{"formula": "tetragonal RhCo4Ga5", "sg": "P4/mmm", "case": "+0.5% uniaxial strain along [001]", "xc": "BEEF-vdW", "net spin moment [μB/atom]": 0.08}
{"formula": "tetragonal Co2AuSn", "sg": "P4/mmm", "case": "-2% biaxial strain in the (100) plane", "xc": "LDA (VWN)", "net spin moment [μB/atom]": 0.28}
{"formula": "hexagonal CsPuCO5", "sg": "P6_3/mmc", "xc": "LDA+U", "net spin moment [μB/atom]": 0.38}
{"formula": "tetragonal CoCuAl2", "sg": "P4/mmm", "case": "on the lattice of RuCuAl2", "xc": "DFT-PBEsol", "net spin moment [μB/atom]": 0.15}
{"formula": "tetragonal MnCu3Zn4", "sg": "P4/mmm", "case": "-1.5% biaxial strain in the (100) plane", "xc": "DFT-r2SCAN", "net spin moment [μB/atom]": 0.46}
{"formula": "monoclinic Co2Cu2Ni3", "sg": "Cm", "xc": "DFT-HSE06", "remark": "doubtful: the cell isn't fully relaxed", "net spin moment [μB/atom]": 0.95}
{"formula": "VS", "sg": "P63mc", "case": "spins parallel", "xc": "SOGGA", "net spin moment [μB/atom]": 1.13}
{"formula": "rhombohedral Ba2CoB2O6", "sg": "R-3m", "case": "+2.4% biaxial strain in the (0001) plane", "xc": "HSEsol", "net spin moment [μB/atom]": 0.27}
{"formula": "tetragonal Rh8Co", "sg": "I4/mmm", "case": "at 4 GPa", "xc": "DFT-PBEsol", "remark": "doubtful: two programs disagree under PBEsol", "net spin moment [μB/atom]": 0.12}
{"formula": "rhombohedral BiFeO3", "sg": "R3c", "xc": "DFT-r2SCAN", "remark": "not the ground state", "net spin moment [μB/atom]": 0.96, "experiment": "BiFeO3 (perovskite): saturation moment per atom 0.01 μB (in a saturating field, 5 K, weak ferromagnetism of canted antiferromagnet, epitaxial film, SQUID magnetometry)"}
{"formula": "hexagonal Co3N", "case": "+0.8% biaxial strain in the (10-10) plane", "xc": "DFT-HSE06", "net spin moment [μB/atom]": 1.00}
{"formula": "Fe2Pd3Ni3", "sg": "Pm", "case": "-0.75% biaxial strain in the (001) plane", "xc": "AM05", "net spin moment [μB/atom]": 1.04}
{"formula": "orthorhombic Fe5Ru4Si3", "sg": "Imm2", "case": "on the lattice of Fe5Co4Si3", "xc": "DFT-PBEsol", "net spin moment [μB/atom]": 0.90}
{"formula": "orthorhombic Ru5Al3", "sg": "Cmmm", "xc": "DFT-PBEsol", "net spin moment [μB/atom]": 0.00}
{"formula": "cubic Ni4SnSiO8", "sg": "F-43m", "case": "spins tetrahedral", "xc": "DFT (LDA)", "net spin moment [μB/atom]": 0.00}
{"formula": "monoclinic Mn2HfZr2S8", "sg": "C2/m", "xc": "DFT-r2SCAN", "net spin moment [μB/atom]": 0.77}
{"formula": "Sc2CrAg", "sg": "P4/mmm", "xc": "TM", "net spin moment [μB/atom]": 0.55}
{"formula": "PrCuAl3", "sg": "I4mm", "xc": "PBEsol+SOC", "net spin moment [μB/atom]": 0.41}
{"formula": "HfZrVSe6", "sg": "R3", "case": "on the lattice of HfZrVS6", "xc": "HSE12s", "net spin moment [μB/atom]": 0.18}
{"formula": "cubic CrCd3Te4", "sg": "P-43m", "case": "on the lattice of CrCu3Te4", "xc": "DFT-r2SCAN", "net spin moment [μB/atom]": 0.50}
{"formula": "monoclinic NiWO4", "xc": "HISS", "remark": "not the ground state", "net spin moment [μB/atom]": 0.33}
{"formula": "tetragonal MnFe5Al4", "sg": "P4/mmm", "xc": "TASK", "net spin moment [μB/atom]": 1.36}
{"formula": "zircon-type ErPO4", "xc": "OFR2", "net spin moment [μB/atom]": 0.50}
{"formula": "trigonal Ba5V5O14", "sg": "P-3m1", "case": "at 4 GPa", "xc": "DFT-HSE06", "remark": "doubtful", "net spin moment [μB/atom]": 0.21}
{"formula": "rhombohedral Fe4C3O", "sg": "R-3m", "xc": "DFT-r2SCAN", "net spin moment [μB/atom]": 0.91}
{"formula": "Ta2Co12AlGa", "sg": "I4/mmm", "xc": "MVS", "net spin moment [μB/atom]": 0.74}
{"formula": "trigonal NdAlSi2", "sg": "P-3m1", "case": "+1.6% biaxial strain in the (0001) plane", "xc": "DFT-PBEsol", "net spin moment [μB/atom]": 0.85}
{"formula": "NpSO5", "case": "two-dimensional crystal, +2.4% biaxial strain in its plane", "xc": "HISS", "net spin moment [μB/atom]": 0.14}
{"formula": "tetragonal Ti3Cu4", "sg": "I4/mmm", "case": "-2.4% uniaxial strain along [001]", "xc": "DFT-r2SCAN", "net spin moment [μB/atom]": 0.06}
{"formula": "tetragonal CoFeAs", "sg": "P4/nmm", "xc": "SCAN", "net spin moment [μB/atom]": 0.86}
{"formula": "Cu2UF6", "sg": "P321", "xc": "DFT-PBEsol", "net spin moment [μB/atom]": 0.22}
{"formula": "tetragonal UAsTe", "sg": "P4/nmm", "case": "+3% biaxial strain in the (001) plane", "xc": "AM05+SOC", "net spin moment [μB/atom]": 0.56, "experiment": "unstrained UAsTe (I4/mmm): saturation moment per atom 0.43 μB (magnetization)"}